DFT results

crystal  space group  case  method  remark  result  experiment
lithium cyanide (LiCN)  Pnma, orthorhombic  -  HSE06  -  unit cell dimension a 8.593 Å; lattice parameter b 3.685 Å; unit cell dimension c 6.797 Å; crystallographic density Dx 1.017 g/cm^3; average distance from each atom to its closest neighbor 1.461 Å; minimum interatomic distance 1.164 Å  a = 8.73, b = 3.73, c = 6.52 Å (diffraction, on the paper's own axes), density = 1.0755 g/cm³ (orthorhombic)
scandium oxychloride (ScOCl)  Pmmn, orthorhombic  atomically thin sheet, 3-layer slab  LDA  -  VBM depth below vacuum 8.5 eV  -
Ti2N2O  P1, triclinic  -  r2SCANh  -  calculated largest spacing between adjacent energy levels near the Fermi level 2.095 eV; calculated electronic gap between occupied and empty levels 2.095 eV  -
Ca2Ag5Zn2  P4/mmm, tetragonal  Zn-site Cd, substituted fraction x = 1/8  HSE06  -  average DOS within approximately ±0.4 eV of the Fermi level 0.338 states/eV per atom  -
Y3ScC2Se2  P3m1, trigonal  (11-20) surface plane, 3.7 Å slab  HSE06  -  VBM depth below vacuum 4.0 eV  -
Cu2STe  I-42d  -  SevenNet-0 (machine-learned potential)  doubtful: it relaxed to a cell whose proportions differ from the given one's by over 8%  formation energy from the elements -0.1 eV/atom  -
CsKPtTe2  Imm2, orthorhombic  -  PET-OMat-S (machine-learned potential)  -  Hill shear modulus 6.91 GPa; VRH Young's modulus 18.65 GPa; Hill-averaged Poisson ratio 0.350; polycrystalline longitudinal sound velocity 2.317 km/s; transverse sound velocity vt of the polycrystalline aggregate 1.114 km/s; elastic-constant Debye temperature TD 111.8 K  -
chalcostibite copper antimony disulfide  -  Cu-site Ru, substituted fraction x = 1/8  HSE06  doubtful: it includes the strain energy of another functional's geometry  energy of substitution 1.8 eV  -